- CaZrPb2O6 (calcium zirconium lead oxide) (F-43m): SCAN ΔE_f -2.22 eV per atom
- ZrNiSi (P-62m): DFT-HSE06 (remark: doubtful: it includes the strain energy of another functional's geometry) ΔE_f -0.89 eV per atom
- HfGa2F8 (hafnium gallium fluoride) (C2/m): DFT-HSE06 ΔE_f -3.11 eV per atom
- AlNb3 (Immm): RPA@r²SCAN ΔE_f -0.13 eV per atom; vs measured: AlNb3 (Pm-3n): formation enthalpy -77 kJ/mol (powder, 298 K, Knudsen effusion vapour pressure)
- HfCoNiSi2 (hafnium cobalt nickel silicide) (Cccm): SCAN (remark: doubtful: it includes the strain energy of another functional's geometry) ΔE_f -0.74 eV per atom
- C22H12Te4 (P-1): PET-OMat-S+D3(BJ) (machine-learned potential) ΔE_f 0.15 eV per atom
- KHgBr3 (Pm-3m): vdW-DF3-opt2 ΔE_f -1.12 eV per atom; vs measured: KHgBr3 (phase not stated): formation enthalpy -550.2 kJ/mol
- Li2In2SiS6 (Cc): DFT-r2SCAN ΔE_f -1.06 eV per atom
- Hf3Co2Pt2Si5 (hafnium cobalt platinum silicide) (Pmm2): SevenNet-0 (machine-learned potential) ΔE_f -0.73 eV per atom
- NaCuHgSiS4 (I-4): DFT-r2SCAN ΔE_f -0.68 eV per atom
- Hg2Cd2S3Te (P4mm): DFT-HSE06 (remark: doubtful: it includes the strain energy of another functional's geometry) ΔE_f -0.28 eV per atom
- intermetallic NbWFe2Co8 (P-4m2): DFT-PBEsol ΔE_f -0.03 eV per atom
- ZrTaSn2Se8 (P2/m): HSE06+D3(BJ) (remark: doubtful: it includes the strain energy of another functional's geometry) ΔE_f -0.77 eV per atom
- ZnZr (Pm-3m): DFT-PBEsol ΔE_f -0.30 eV per atom
- WAl3 (I4/mmm): PET-OMat-S (machine-learned potential) ΔE_f -0.13 eV per atom
- intermetallic HfMnIrSn (F-43m): BLYP ΔE_f -0.25 eV per atom
- Cu4Zn2SiGeS4Te4 (Amm2): DFT-PBEsol ΔE_f -0.28 eV per atom
- Ge5Se6 (R-3m): rev-vdW-DF2 ΔE_f -0.23 eV per atom
- Zr4O2SbS (P-6m2): WC (remark: doubtful: it includes the strain energy of another functional's geometry) ΔE_f -1.77 eV per atom
- SrNbSb2 (strontium niobium antimonide) (R-3m): DFT-HSE06 (remark: doubtful: it includes the strain energy of another functional's geometry) ΔE_f -0.48 eV per atom
- intermetallic TaPd2Ni (I4/mmm): DFT-PBEsol ΔE_f -0.44 eV per atom
- V7Ir (I4/mmm): DFT (LDA) ΔE_f -0.29 eV per atom
- intermetallic Ru2NiAl4 (R-3m): DFT-PBEsol ΔE_f -0.51 eV per atom
- Zn2CrSe4 (zinc chromium selenide) (P-42m): DFT-HSE06 (remark: doubtful: it includes the strain energy of another functional's geometry) ΔE_f -0.51 eV per atom
- Li8AgAuBr6 (Immm): DFT-r2SCAN ΔE_f -1.35 eV per atom
- MoNi9Sb2 (P4/mmm): DFT (LDA) (remark: doubtful: it includes the strain energy of another functional's geometry) ΔE_f -0.06 eV per atom
- intermetallic CoPtCuAl5 (P4mm): DFT-r2SCAN ΔE_f -0.44 eV per atom
- C6H4BrNO (P21): r²SCAN+D3(BJ)-ATM ΔE_f 0.01 eV per atom
- C10H10F4N2Pt (C2/m): HSE06+D3(BJ) ΔE_f -0.38 eV per atom
- HfTi2V2N5 (hafnium titanium vanadium nitride) (R3m): DFT-r2SCAN ΔE_f -1.59 eV per atom
- CoNi (Pm-3m): LAK (remark: doubtful: it includes the strain energy of another functional's geometry) ΔE_f 0.14 eV per atom
- NbPtS4 (niobium platinum sulfide) (P2/m): rVV10 ΔE_f -0.68 eV per atom